Computed values

Q: What does r2SCAN+rVV10 give for Ga4O3 (P2_1/c)?
A: The volume is 15.1 Å3/atom.

Q: What does r2SCAN give for SrZr2O5 (Cmmm)?
A: The volume is 14.1 Å3/atom.

Q: What does r2SCAN give for ScW2Re2C4 (P6_3mc)?
A: The volume is 11.1 Å3/atom.

Q: What does r2SCAN give for rocksalt CaTe (no spin)?
A: The volume is 32.5 Å3/atom.
As measured, CaTe (Fm-3m) has a volume of 31.93 Å³/atom (diffraction).

Task: estimate the r2SCAN result for Ru3B4 (P6_3/mmc).
Answer: volume 9.6 Å3/atom

Q: What does r2SCAN give for MnNiCu2Al4 (R-3m)?
A: The volume is 14.9 Å3/atom.

Task: estimate the r2SCAN+rVV10 result for AlZrMoS5 (Imm2).
Answer: volume 19.8 Å3/atom

Task: estimate the r2SCAN+U result for Rb13Fe17O32 (P1).
Answer: volume 16.8 Å3/atom

Task: estimate the r2SCAN result for YSc2Ge (P4_2/n).
Answer: volume 23.8 Å3/atom

Q: What does r2SCAN give for Tl2Ba2GeSe5 (P2_1)?
A: The volume is 32.2 Å3/atom.

Task: estimate the r2SCAN+rVV10 result for Ni3Ga2Sb4 (I-42m).
Answer: volume 19.8 Å3/atom

Task: estimate the PBEsol result for Hf4CoPd5Sn4 (P-42m).
Answer: volume 18.5 Å3/atom

Task: estimate the r2SCAN+rVV10 result for MgCdTeSe (R3m).
Answer: volume 30.4 Å3/atom

Q: What does r2SCAN+rVV10 give for Sn5Te4 (P-31m)?
A: The volume is 30.8 Å3/atom.

Q: What does r2SCAN give for Ba4Sb2O9 (P2_1/c)?
A: The volume is 16.5 Å3/atom.

Task: estimate the r2SCAN result for Ga2GeO5 (C2/m).
Answer: volume 11.6 Å3/atom